## Si(100)-p(2×2) + 3.4 HF/nm², adsorbed on the bare buckled-dimer surface, removal of one surface atom as SiF4(g), 1.18 nm² cell
HSE06//r2SCAN+rVV10 results
remark: not checked against measurements; an upper bound
removal energy (at the easiest site found, with any ligands taken from the surface): 4.97 eV

## planar-constrained hexagonal h-GaN with 33.3% of the cations replaced by Lu, stress-free, one quasi-random Ga32Lu16N48 cell
r2SCAN+rVV10 results
remark: not checked against measurements
lattice constant a: 3.506 Å
lattice constant c: 4.683 Å

## a-InGaZnO4 cooled at a rate of 270 × 10¹² K/s, In atom (with a share of the trapped electrons; neighbours O at 2.09, 2.23, 2.31 and 2.59 Å; nearest metal Zn at 2.50 Å; 4.33 Å from the defect) at interstitial H (charge -1; as a hydroxyl; nearest metals Ga at 2.5 Å, Zn at 2.6 Å, Ga at 2.6 Å, In at 2.8 Å and Ga at 3.0 Å)
HSE06 ΔSCF on r2SCAN geometries results
remark: not checked against measurements; a learned potential made the glass; metals trap two of the electrons, and in HSE06 such forms are almost never as stable as charge +1; includes a lasting rearrangement of the glass; without the cell's charged background, about 0.2 eV higher per unit of positive charge
core-level In 3d binding-energy shift (relative to its element's mean in the defect-free film): -0.47 eV

## missing oxygen atom in amorphous In-Ga-Zn oxide with In, Ga and Zn in the atomic ratio 2:3:1
HISS results
remark: a learned potential made the glass; not checked against measurements
standard deviation over samples of the long-range migration barrier from the deepest site (charge +2): 0.34 eV

## CH2N(a) → HCN(a) + H(a) on HfN(100)-Hf/N
r2SCAN+rVV10//rev-vdW-DF2 results
remark: not checked against measurements; the program warned about an electronic state
reaction energy (each species adsorbed separately): -0.42 eV

## antipolar o-Hf0.5Zr0.5O2 (Pbca) with 6.25% Cr cation substitution compensated by 1.56% vacancies on the O sublattice, stress-free, one quasi-random Hf15Zr15Cr2O63 cell
r2SCAN+rVV10 results
effective coordination number of Cr: 5.8
mean bond length of Cr: 2.026 Å
effective coordination number of Hf: 6.8
mean bond length of Hf: 2.131 Å
effective coordination number of Zr: 6.6
mean bond length of Zr: 2.138 Å

## polycrystalline C54 TiSi2 interconnect line with a 1 nm nonconducting liner, trench twice as deep as wide, 295 K, diffuse walls, grain length a third of the conductor's width
LAK + a Boltzmann-Landauer line model results
remark: not checked against measurements; some of the line model's inputs missed their lab checks
resistance per length (12 nm wide trench): 3470 Ω/μm

## alpha-silicon nitride, Ta_Si, on the 6c site with 4 N neighbours at a mean 1.74 Å
r2SCAN with HSE06 band edges results
remark: such peaks were too low in GaN; this method missed its lab check on levels
emission peak if radiative (hole capture at charge 0): 2.88 eV

## bare (010) surface of NiSi (space group Pnma, b < a and b < c), F atom (in C4F6, which has no bond to the surface; bonded to C; F-C 1.34 Å; one of 4 alike) of reacted octafluorocyclobutane (split into C4F6 (with no bond to the surface) and 2 × F (on Si)), coverage 0.89 per nm²
r2SCAN on r2SCAN+rVV10 geometries results
remark: the thin slab distorts; the surface is metastable, as it has a lower form; other products may be lower; a charge-transfer final state, so the main line may lie higher
Bader charge of F (with the core hole, counting its charge): 0.03 e
adsorbate's gain of Bader electrons with the core hole (which overstates the charge transfer): 0.51

## amorphous Ga2O3, O atom (bonded to 4 Ga at 1.93 to 2.30 Å), defect-free, quenched sample 1
LAK on r2SCAN geometries results
remark: such values missed their lab check; a learned potential made the glass
quadrupole coupling C_Q of ¹⁷O: -3.92 MHz

## gas-phase dissociative ionization e⁻ + AlMe2Ph → AlMePh + CH3⁺ + 2 e⁻
r2SCAN-D4//ωB97X-D3(BJ) results
remark: not checked against measurements
thermochemical threshold energy at 0 K: 13.45 eV

## amorphous mixed oxide of indium, gallium and zinc in the atomic proportions 2:1:1, Ga atom (bonded to 4 O; 3.61 Å from the defect) at an O vacancy holding one H (charge -1; as H on metal; the missing O was bonded to 2 In and 2 Zn; nearest metals Zn at 1.5 Å, In at 2.1 Å, In at 2.2 Å, Zn at 2.4 Å and In at 3.4 Å)
DFT (r2SCAN) results
remark: such values missed their lab check; a learned potential made the glass; it may ionize in a larger cell; metals trap two of the electrons, and in HSE06 such forms are almost never as stable as charge +1
quadrupole coupling C_Q of ⁷¹Ga: 16.7 MHz
field-gradient asymmetry η: 0.12

## η-phase (Nb3Ni2Si), r2SCAN structure
LAK + Boltzmann transport with a constant mean free path results
remark: the same calculation in r2SCAN missed its lab check; may not be converged
apparent carrier density from the size of the mean Hall coefficient at 295 K: 0.980 ×10²² cm⁻³
Hall mobility at 295 K per nm of mean free path: 2.22 cm²/(V s)

## Q³ α-cristobalite SiO2(101) surface (4.9 SiOH nm⁻²), band of the Si-O stretch of OH bonded to Si (mixed with the motion of the slab's own bonds; 2 modes per cell) at the reacting site after the step O-H* + HfBr4 → O-HfBr3* + HBr, 1.6 nm² cell
r2SCAN+rVV10 results
remark: the product may have lower forms
mean length of the stretching bonds: 1.627 Å
Cartesian force constant between the bond's two atoms (along the bond): 26.4 eV/Å²
share of the named motion in the band: 53 %

## hydroxylated monoclinic ZrO2(-111), with 4.5 bridging OH per nm², reaction O-H* + Ru(tmm)(CO)3 → O-Ru(CO)3(tmm·H)* (Ru(tmm)(CO)3 = tricarbonyl(trimethylenemethane)ruthenium) at a full inhibitor layer of aniline (bound by aniline + OH* → C6H6N* + H2O; 2.3 per nm²), 1.33 nm² cell, gas at 10 Pa
transition-state theory on r2SCAN+rVV10 results
remark: not checked against measurements; from a constrained structure, not a true saddle; the true top may be higher; with estimated vibrations
log10 of the prefactor of the reaction from the adsorbed state in s⁻¹ (250 °C): 13.1
log10 of the rate constant of the reaction from the adsorbed state in s⁻¹ (250 °C): -4.7

## amorphous In-Ga-Zn oxide (In:Ga:Zn = 4:2:3), O atom (bonded to 3 In and 1 Ga; 3.25 Å from the defect) at interstitial H (charge -1; as a hydroxyl; nearest metals Ga at 2.4 Å, Zn at 2.5 Å, Ga at 2.8 Å, Ga at 2.9 Å and In at 3.0 Å)
DFT (r2SCAN) results
remark: such values missed their lab check; a learned potential made the glass; it may ionize in a larger cell; metals trap two of the electrons, and in HSE06 such forms are almost never as stable as charge +1; includes a lasting rearrangement of the glass
quadrupole coupling C_Q of ¹⁷O: -2.60 MHz
field-gradient asymmetry η: 0.34

## zinc blende gallium phosphide (space group F-43m), H_i, charge -1, atom: Ga with 1 H at 1.73 Å and 4 P at 2.35 to 2.68 Å, 1.7 Å from the defect
HSE06 ΔSCF on r2SCAN geometries results
remark: such values missed their lab check, which had only other elements
core-level Ga 2p binding-energy shift (relative to the perfect crystal): -0.79 eV

## Al(CH2CHCH2)(CH3)* dissociation into Al(CH3)* and CH2CHCH2* on the Al/Ir-terminated IrAl(110) surface
optB88-vdW//rev-vdW-DF2 results
remark: the same calculation in rev-vdW-DF2 missed its lab check
activation barrier from the adsorbed reactant: 0.26 eV

## the reaction Al(CH3)Cl2* → Al(CH3)Cl* + Cl* on Rh(111)
harmonic transition-state theory on RPBE//rev-vdW-DF2 results
log10 of the forward rate constant in s⁻¹ (200 °C): 11.2
log10 of the forward rate constant in s⁻¹ (300 °C): 11.4
log10 of the forward rate constant in s⁻¹ (400 °C): 11.6
log10 of the backward rate constant in s⁻¹ (300 °C, per site at unit coverages): 10.4
log10 of the reaction probability per collision from the gas (300 °C): 0.0

## amorphous HfO2 with 6.7 OH/nm², reaction O-H* + HfCpCl3 → O-HfCl3* + CpH (HfCpCl3 = trichloro(cyclopentadienyl)hafnium), 1.19 nm² cell, gas at 10 Pa
transition-state theory on optB88-vdW//r2SCAN+rVV10 results
remark: r2SCAN+rVV10 missed its lab check on sticking probabilities; one patch of a glass that a learned potential made
Arrhenius activation energy of the reaction from the adsorbed state (250 °C): 0.88 eV
log10 of the rate constant of the reaction from the adsorbed state in s⁻¹ (250 °C): 5.0
log10 of the reverse rate constant in s⁻¹ (250 °C): 8.2
log10 of the reaction probability per collision (250 °C): 0.0

## vacancy-compensated Y-doped Pca2₁ ZrO2, Y on 6.25% of cation sites and vacancies on 1.56% of O sites, (001) film at -1% biaxial strain, one quasi-random Zr30Y2O63 cell
r2SCAN+rVV10 results
volume per cation site: 33.80 Å³
mean polar displacement of the anions from their fluorite sites: 0.276 Å
mean in-plane stress (positive if tensile): -4.5 GPa

## acetic acid adsorbed on clean Ta(110), coverage 0.81 per nm², reacted: split into C2H3O (on Ta) and OH (on Ta), 1 C-O bond opened
vdW-DF2 results
remark: the same calculation in r2SCAN+rVV10 missed its lab check; other products may be lower
reactive adsorption energy from the gas (negative if exothermic): -3.61 eV

## zinc blende indium phosphide (space group F-43m), Ru_In, charge +1, no free-carrier scattering, 1e20 defects/cm³
PBEsol (partly with r2SCAN force constants) + T-matrix and Boltzmann transport results
remark: the same calculation in r2SCAN missed its lab check on dopants that give free carriers; the defect's scattering is probably a little low; from a small supercell, whose images affect the defect strongly
reduction of the lattice thermal conductivity at 300 K: 46 %
added thermal resistivity at 300 K: 17 m K/kW

## α-Al2O3 (space group R-3c), N on O's site next to a vacancy of Al, charge -1, spin 1/2, about C1 symmetry, nucleus: O with 4 Al at 1.87 to 1.97 Å, 2.78 Å from the atom with the most spin
hybrid DFT (HSE06) results
principal ¹⁷O hyperfine value (smallest in size): -4.70 MHz
principal ¹⁷O hyperfine value (middle in size): -4.72 MHz
principal ¹⁷O hyperfine value (largest in size): -14.0 MHz
core-polarization part of the isotropic ¹⁷O hyperfine coupling: 2.17 MHz

## SiPh(OMe)3 adsorbed on bare Cu(111), coverage 0.67 per nm², intact
r2SCAN+rVV10 results
shortest bond from adsorbate O to surface Cu: 2.33 Å
largest change in C-O bond length on adsorption: 0.016 Å
largest change in C-C bond length on adsorption: 0.012 Å

## wurtzite aluminum nitride, Na_Al, charge -2
DFT (r2SCAN) results
remark: such values missed their lab check, which had only other elements
initial-state Al 2p binding-energy shift from the perfect crystal (mean over 9 atoms 3.1 Å from the defect's centre, the lower in value of 2 sorts there): -1.20 eV
initial-state Al 2p binding-energy shift from the perfect crystal (mean over 3 atoms 3.1 Å from the defect's centre, the higher in value of 2 sorts there): -1.08 eV

## second transition state in the aqueous oxidation of the Si-Sn bond of SiF3-SnH3 (a cluster model of SiGeSn) by H2O2, 3 further explicit waters, etchant at 1 mol/L, multistep oxidation; at this point: Sn-O forms, Si-Sn breaks, O-O breaks and H transfer
B3LYP-D4/C-PCM results
Si-Sn distance (bond to the leaving group): 2.613 Å
magnitude of the imaginary frequency: 67 cm-1

## clean (0001) facet of Co, reaction MoO2Cl2 → MoO2Cl* + Cl* at a full inhibitor layer of acetic acid (bound by AcOH → C2H3O2* + ½ H2; 6.8 per nm²), less one molecule per cell,, 1.47 nm² cell
r2SCAN+rVV10 results
remark: the inhibitors move aside, over an unknown barrier
reacting Mo-Cl distance at the transition state: 2.74 Å
reacting Mo-Co distance at the transition state: 3.05 Å
reacting Cl-Co distance at the transition state: 2.44 Å

## Pd2B (space group Pnnm)
DFT (r2SCAN) results
lattice constant a: 4.7089 Å
lattice constant b: 5.1364 Å
lattice constant c: 3.1474 Å
expt.: a = 4.692, b = 5.127, c = 3.11 Å (diffraction, on the paper's own axes)

## EI fragmentation GaH2(OH) + e⁻ → [OH]⁺ + GaH2 + 2e⁻ (gas phase)
PBE0-D3(BJ)//ωB97X-D3(BJ) results
remark: not checked against measurements
thermochemical threshold energy at 0 K: 17.39 eV

## scission of surface-bound CH3N(CH3)CH2CHCH2 into surface-bound N(CH3)2 and CH2CHCH2 on the Al termination of θ-CuAl2(001)
harmonic transition-state theory on r2SCAN+rVV10//rev-vdW-DF2 results
remark: the same calculation in rev-vdW-DF2 missed its lab check on barriers
log10 of the forward rate constant in s⁻¹ (200 °C): 3.7
log10 of the forward rate constant in s⁻¹ (300 °C): 5.5
log10 of the forward rate constant in s⁻¹ (400 °C): 6.8
log10 of the backward rate constant in s⁻¹ (300 °C, per site at unit coverages): -3.3
log10 of the reaction probability per collision from the gas (300 °C): 0.0

## reaction RuH2(PF3)3(g) + e⁻ → RuH2(PF3)2⁻(g) + PF3(g)
PBE0-D3(BJ)//ωB97X-D3(BJ) results
remark: not checked against measurements
thermochemical threshold energy at 0 K: -0.13 eV